DFT results

Task: estimate the r2SCAN+rVV10 with HSE06 band edges result for R-3m RbLaO2(10-14) on Fm-3m RbH(100).
Answer: valence offset (film less substrate) -0.290 eV and conduction offset (film less substrate) 0.554 eV

Task: estimate the r2SCAN+rVV10 with HSE06 band edges result for monolayer GeH stacked on monolayer SnSe2 (remark: unreliable, as it has next to no gap; this method failed a lab check: barrier for holes).
Answer: hole barrier from the lower sheet into the upper -1.06 eV

Task: estimate the r2SCAN+rVV10 result for Sr3Si2As4 [C2/c].
Answer: work of adhesion to Ag(001) by r2SCAN+rVV10 1.12 J/m²

Task: estimate the r2SCAN+rVV10 result for As2O5(100) [P2_12_12_1] on ZnTe(100) [F-43m].
Answer: work of separation 1.43 J/m², shortest distance across 1.93 Å and interface dipole 1.12 eV

Q: What does r2SCAN+rVV10 with HSE06 band edges give for a WSi2(110) contact to monolayer WSe2 (remark: this method failed a lab check: a barrier's change between two contacts, against spectra)?
A: The electron barrier is 0.636 eV and the hole barrier is 1.11 eV.

Task: estimate the r2SCAN+rVV10 result for Fm-3m HfO2(111) on F-43m CdTe(111)A, fit 2.
Answer: work of separation 0.350 J/m², shortest distance across 2.78 Å and interface dipole -0.476 eV

Task: estimate the r2SCAN+rVV10 with HSE06 band edges result for SrAgP(10-12) [P6_3/mmc] on a TiO2(101) [P4_2/mnm] substrate.
Answer: valence offset (film less substrate) 3.22 eV and conduction offset (film less substrate) 0.787 eV

Task: estimate the r2SCAN result for LaMn2Si2 [I4/mmm].
Answer: magnetic moment 0.0 μB per atom
Measurements on it find a net moment of 0.688 μB/atom (give or take 0.08, the ferromagnetic component of a canted order, at 3 K, by neutron diffraction, on a powder).

Q: What does r2SCAN+rVV10 with HSE06 band edges give for a Ti(0001) [P6_3/mmc]/CaSb2O6(10-12) [P-31m] Schottky contact, lattice match 3 (remark: this method failed a lab check: a barrier's change between two metals on one substrate)?
A: The electron barrier is 0.720 eV and the hole barrier is 4.08 eV.

Q: What does r2SCAN+rVV10 with HSE06 band edges give for R-3m PtCoO2(01-12) on I-42m Cu2CdSnTe4(101) (remark: this method failed a lab check: a barrier's change between two metals on one substrate)?
A: The electron barrier is 0.160 eV and the hole barrier is 0.352 eV.

Task: estimate the r2SCAN result for Y4PuSe5 [Immm].
Answer: largest atomic moment 5.15 μB, magnetisation 0.00 T, size of the spin polarisation at Fermi level 0.00 % and lead of parallel spins over the best other order -35 meV per magnetic atom

Q: What does r2SCAN+rVV10 with HSE06 band edges give for a NbTe2(20-1) [C2/m]/AgBr(110) [Fm-3m] Schottky contact, lattice match 2 (remark: this method failed a lab check: a barrier's change between two metals on one substrate)?
A: The electron barrier is 1.27 eV and the hole barrier is 0.670 eV.

Task: estimate the HSE06 with r2SCAN's spin-orbit shift result for monolayer PtTeS stacked on monolayer SnSb2Te4 (remark: unreliable, as it has next to no gap).
Answer: computed lower sheet's gap 0.585 eV and computed upper sheet's gap 1.23 eV

Task: estimate the r2SCAN result for ScFeGe [P-62m].
Answer: smallest cell that fits MgO(001) within 2% 177 Å² and strain at the best simple match to MgO(001) 8.7 %

Q: What does r2SCAN+rVV10 give for ZnS(110) [F-43m] on MgTe2O5(001) [Pbcn]?
A: The work of separation is 0.401 J/m², the shortest distance across is 2.10 Å and the interface dipole is 1.21 eV.

Task: estimate the r2SCAN+rVV10 result for BaPd(010) [Cmcm] on NbRuSb(110) [F-43m] (remark: this method failed a lab check: work of separation).
Answer: work of separation 1.61 J/m²